DFT results

CsMg2Cd2P3 in R-3m by SCAN+rVV10 => hole mass (harmonic mean over directions) 0.189 m_e
FrRbCuAgTe2 in C2/m, #12 by HSEsol => hole mass (harmonic mean over directions) 0.220 m_e, energy of mixing from FrRbAg2Te2 and FrRbCu2Te2 in the P-3m1 structure 5.173 meV/atom
Ba2SiSe5 in Cm, #8 by PBEsol => hole mass (harmonic mean over directions) 0.716 m_e, shear modulus (Hill average) 9.85 GPa, Young's modulus (Hill average) 26.70 GPa, Poisson's ratio (Hill average) 0.354, longitudinal speed of sound in a polycrystal 2.988 km/s
Mo2SSe2Te in Pm by r²SCAN+D3(BJ) => hole mass (harmonic mean over directions) 1.005 m_e
Sn2GeSi7 in Imm2 by TASK => hole mass (harmonic mean over directions) 0.172 m_e
Ca2AuP in R3m, #160 by optB88-vdW (remark: doubtful: the gap is so narrow that the bands may be inverted) => hole mass (harmonic mean over directions) 1.156 m_e
LiRhSe2 in P-3m1 by r2SCAN => hole mass (harmonic mean over directions) 0.872 m_e
MgZn2Cl6 in C2/m, #12 by PBEsol+D3(BJ) (remark: doubtful) => hole mass (harmonic mean over directions) 1.566 m_e
LiZrPtGa in F-43m by PBEsol => hole mass (harmonic mean over directions) 0.681 m_e, shear modulus (Hill average) 70.15 GPa, Young's modulus (Hill average) 180.9 GPa, elastic constant C11 195.7 GPa, elastic constant C12 117.4 GPa
CoC2N2S2 in P-1, #2 by rVV10 => hole mass (harmonic mean over directions) 1.410 m_e, shear modulus (Hill average) 13.59 GPa, Young's modulus (Hill average) 35.49 GPa, highest zone-centre vibration of the computed cell 2112 cm⁻¹, largest spin moment on one atom 0.871 μB, Poisson's ratio (Hill average) 0.306; vs lab value: CoC2N2S2 (C2/m): ordered moment = 3.018 μB (for Co, 1.5 K, powder neutron diffraction)
Rb3Cr3SeS5 in Cm, #8 by PBEsol => hole mass (harmonic mean over directions) 1.726 m_e, shear modulus (Hill average) 33.56 GPa, Young's modulus (Hill average) 84.31 GPa, highest zone-centre vibration of the computed cell 311.1 cm⁻¹, largest spin moment on one atom 2.854 μB, energy of mixing from RbCrSe2 and RbCrS2 in the R3m structure 2.568 meV/atom
Sr2CaPbS4 in P2/m by r2SCAN => hole mass (harmonic mean over directions) 0.636 m_e
Rb3KI8 in Cm by r2SCAN (remark: doubtful) => hole mass (harmonic mean over directions) 0.397 m_e
ZnIn2HfO6 in R3, #146 by LDA => hole mass (harmonic mean over directions) 1.497 m_e
SrFe2O6 in P-31m, #162 by TPSS (remark: not the ground state) => hole mass (harmonic mean over directions) 3.434 m_e, largest spin moment on one atom 2.222 μB
CsNa2H3 in Immm, #71 by PBEsol => hole mass (harmonic mean over directions) 1.004 m_e, shear modulus (Hill average) 11.62 GPa, Young's modulus (Hill average) 28.37 GPa, Poisson's ratio (Hill average) 0.221, longitudinal speed of sound in a polycrystal 3.506 km/s
Sr3AsClBr2 in P4/mmm, #123 by PBEsol => hole mass (harmonic mean over directions) 0.355 m_e, shear modulus (Hill average) 20.84 GPa, Young's modulus (Hill average) 51.73 GPa, elastic constant C11 83.45 GPa, elastic constant C12 9.65 GPa
Sr5S4Te in I4/m, #87 by r2SCAN => hole mass (harmonic mean over directions) 0.552 m_e, highest zone-centre vibration of the computed cell 235.6 cm⁻¹
Cd2Zn2SSe3 in P3m1, #156 by PBEsol => hole mass (harmonic mean over directions) 0.267 m_e, shear modulus (Hill average) 20.23 GPa, Young's modulus (Hill average) 54.51 GPa, elastic constant C11 85.93 GPa, elastic constant C12 46.33 GPa
Ba4Si2Se3S5 in P1, #1 by PBEsol (remark: doubtful) => hole mass (harmonic mean over directions) 0.475 m_e
Sr2CaSnSe4 in P2/m, #10 by PBEsol => hole mass (harmonic mean over directions) 0.560 m_e, shear modulus (Hill average) 28.81 GPa, Young's modulus (Hill average) 72.31 GPa, highest zone-centre vibration of the computed cell 199.7 cm⁻¹, Poisson's ratio (Hill average) 0.255, longitudinal speed of sound in a polycrystal 4.263 km/s
SnGe2N4 in Imma, #74 by rev-vdW-DF2 => hole mass (harmonic mean over directions) 0.750 m_e
NaRb2TeF in P4/mmm by PBEsol => hole mass (harmonic mean over directions) 0.510 m_e, shear modulus (Hill average) 12.28 GPa, Young's modulus (Hill average) 31.18 GPa, elastic constant C11 49.55 GPa, elastic constant C12 3.84 GPa
BaSrSc2S6 in Cm by r2SCAN => hole mass (harmonic mean over directions) 1.159 m_e
Tl2PtBr5Cl in I4mm, #107 by r2SCAN (remark: doubtful) => hole mass (harmonic mean over directions) 1.149 m_e
antimony selenoiodide in P63mc, #186 by SCAN+rVV10 => hole mass (harmonic mean over directions) 0.823 m_e
InAl4N5 in I-4m2, #119 by r²SCAN+D3(BJ) (remark: doubtful) => hole mass (harmonic mean over directions) 0.815 m_e
cesium nitrite in Imm2, #44 by vdW-DF3-opt2 (remark: doubtful) => hole mass (harmonic mean over directions) 2.647 m_e
Rb4AuCl3 in Cmmm, #65 by PBEsol (remark: doubtful) => hole mass (harmonic mean over directions) 2.129 m_e
Na4AlInI6 in C2/m, #12 by r2SCAN => hole mass (harmonic mean over directions) 0.504 m_e, highest zone-centre vibration of the computed cell 158.4 cm⁻¹, energy of mixing from Na2AlI3 and Na2InI3 in the Immm structure 0.628 meV/atom
Sn2GeSiO8 in C2/m by LDA => hole mass (harmonic mean over directions) 1.360 m_e
LiGaSeS in I212121, #24 by r2SCAN => hole mass (harmonic mean over directions) 0.579 m_e, highest zone-centre vibration of the computed cell 361.0 cm⁻¹, energy of mixing from LiGaS2 and LiGaSe2 in the I-42d structure 5.064 meV/atom